compound  space group  lab value  method  result
CaSiH  Cmcm  -  r2SCAN+rVV10  volume per atom 16.6 A^3/atom
Na4CdAs2  R-3m, #166  -  r²SCAN  CBM effective mass 0.19 mₑ
Cu2CdBr4  I-4, #82  -  HSE06  calculated energy band gap 2.34 eV
Li2PdGa  F-43m, #216  -  GGA-PBEsol  volume per atom 13.6 A^3/atom
Na5Ir2(HF2)F10  P-1  -  r²SCAN  volume per atom 12.9 A^3/atom
In4Ge5Se4Br2  R-3m, #166  -  r²SCAN  calculated density 4.99 g cm⁻³; signed distance to the hull of all other phases (positive above) 49 meV/atom; crystal binding energy relative to isolated atoms 3.25 eV atom⁻¹
PdIBr  P2_1, #4  -  HSE06+D3  calculated energy band gap 1.14 eV
MnI2  I-42d, #122  MnI2 (P-3m1): band gap 4.4 eV (film, 1 layer, scanning tunnelling microscopy and spectroscopy)  r2SCAN+rVV10  calculated minimum vertical gap between the valence and conduction bands 3.17 eV